Calculated properties

## Ti2NbHfSi4 (Pmmm, #47), at a pressure of 2 GPa
r²SCAN results
unit-cell edge length a: 3.629 Å
lattice constant b: 4.481 Å
lattice parameter c: 7.547 Å
mass density: 6.488 g/cm³
average distance from each atom to its closest neighbor: 2.591 Å
min. Nb–1NN distance: 2.664 Å

## GaNi2Sb (Pmn21, #31)
GGA-PBEsol results
unit-cell edge length a: 3.632 Å
lattice constant b: 5.541 Å
lattice parameter c: 5.866 Å
mass density: 8.689 g/cm³
average distance from each atom to its closest neighbor: 2.419 Å
min. Ni–1NN distance: 2.381 Å

## B2 FeCo (Pm-3m, #221), at a pressure of 12 GPa
GGA-PBEsol results
unit-cell edge length a: 2.764 Å
mass density: 9.028 g/cm³
average distance from each atom to its closest neighbor: 2.393 Å
min. Co–1NN distance: 2.393 Å
longest Co bond length in the first coordination shell: 2.393 Å
ΔV/V0: -4.854 %
lab value: FeCo (wairauite, Pm-3m) at ambient pressure: density = 8.23 g/cm³ (calculated from X-ray cell); FeCo (CsCl type (B2), Pm-3m) at ambient pressure: a = 2.855 Å

## HfZrSe4 (I-4m2)
GGA-PBEsol results
unit-cell edge length a: 5.271 Å
lattice parameter c: 10.92 Å
mass density: 6.408 g/cm³
average distance from each atom to its closest neighbor: 2.631 Å
min. Hf–1NN distance: 2.625 Å
longest Hf bond length in the first coordination shell: 2.637 Å

## Co2Dy5B6 (R-3m, #166)
GGA-PBE results
unit-cell edge length a: 5.399 Å
lattice parameter c: 23.22 Å

## Al2PAs (R3m, #160), biaxially strained by -2.4% in the (11-20) plane
GGA-PBEsol results
unit-cell edge length a: 3.888 Å
lattice parameter c: 18.85 Å
mass density: 3.163 g/cm³
average distance from each atom to its closest neighbor: 2.358 Å
min. As–1NN distance: 2.400 Å
longest As bond length in the first coordination shell: 2.420 Å

## Sn3N4 (tritin tetranitride) (I-43d, #220)
GGA-PBEsol results
unit-cell edge length a: 7.425 Å
mass density: 6.688 g/cm³
average distance from each atom to its closest neighbor: 2.059 Å
lab value: Sn3N4 (γ, spinel, Fd-3m): density = 7.42 g/cm³

## VPbN2 (R-3m, #166)
GGA-PBEsol results
unit-cell edge length a: 2.991 Å
lattice parameter c: 19.41 Å
mass density: 9.481 g/cm³
average distance from each atom to its closest neighbor: 2.208 Å
min. N–1NN distance: 2.012 Å
longest N bond length in the first coordination shell: 2.012 Å

## MnSiO3 (manganese(II) metasilicate) (R3c, #161), at a pressure of 2.5 GPa
GGA-PBEsol results
unit-cell edge length a: 4.941 Å
lattice parameter c: 12.17 Å
mass density: 5.075 g/cm³
average distance from each atom to its closest neighbor: 1.849 Å
mean bond length between the Si site and its 6 nearest neighbours: 1.799 Å
lab value: MnSiO3 (P-1) at ambient pressure: density = 3.6 g/cm³ (293 K)

## BaHgF2Cl2 (R-3m)
GGA-PBEsol results
unit-cell edge length a: 5.195 Å
lattice parameter c: 19.34 Å
mass density: 4.925 g/cm³
average distance from each atom to its closest neighbor: 2.397 Å

## 1T-SnSe2 (P-3m1), -3% biaxial strain in the (0001) plane
PBE+D3(BJ) results
unit-cell edge length a: 3.726 Å
lattice parameter c: 6.187 Å
mass density: 6.174 g/cm³
average distance from each atom to its closest neighbor: 2.700 Å
min. Se–1NN distance: 2.700 Å
longest Se bond length in the first coordination shell: 2.700 Å
lab value: unstrained SnSe2 (P-3m1): a = 3.811, c = 6.137 Å (powder X-ray diffraction); unstrained SnSe2 (trigonal, P-3m1): density = 6.01 g/cm³

## paraelectric lithium metaniobate, biaxially strained by -1.5% in the (11-20) plane
GGA-PBEsol results
unit-cell edge length a: 5.138 Å
lattice parameter c: 13.43 Å
mass density: 4.740 g/cm³
average distance from each atom to its closest neighbor: 1.950 Å
min. Nb–1NN distance: 1.963 Å
longest Nb bond length in the first coordination shell: 1.979 Å
lab value: unstrained LiNbO3 (R-3c): a = 5.138, c = 13.499 Å (diffraction); unstrained LiNbO3 (ilmenite, R3c): density = 4.628 g/cm³ (single crystal)

## Zr2Ag (I4/mmm), at 4.5 GPa
GGA-PBEsol results
unit-cell edge length a: 3.146 Å
lattice parameter c: 11.99 Å
mass density: 8.121 g/cm³
average distance from each atom to its closest neighbor: 2.955 Å
min. Zr–1NN distance: 2.955 Å
longest Zr bond length in the first coordination shell: 3.146 Å
lab value: Zr2Ag (C11b, I4/mmm) at ambient pressure: a = 3.253 Å

## Ni2GeSi (Pmc21, #26), biaxially strained by +1.5% in the (001) plane
DFT-LDA results
unit-cell edge length a: 3.446 Å
lattice constant b: 5.662 Å
lattice parameter c: 5.067 Å
mass density: 7.327 g/cm³
average distance from each atom to its closest neighbor: 2.274 Å
min. Ni–1NN distance: 2.251 Å

## MoSTe (R3m), -1% uniaxial strain along [1-100]
r2SCAN+D3(BJ) results
unit-cell edge length a: 3.327 Å
lattice parameter c: 19.56 Å
mass density: 6.749 g/cm³
average distance from each atom to its closest neighbor: 2.510 Å
min. Te–1NN distance: 2.701 Å
longest Te bond length in the first coordination shell: 2.709 Å

## Ti4HfC2N3 (Imm2, #44), biaxially strained by -1% in the (001) plane
GGA-PBE results
unit-cell edge length a: 3.056 Å
lattice constant b: 4.296 Å
lattice parameter c: 15.49 Å
mass density: 7.116 g/cm³
average distance from each atom to its closest neighbor: 2.131 Å
min. Ti–1NN distance: 2.102 Å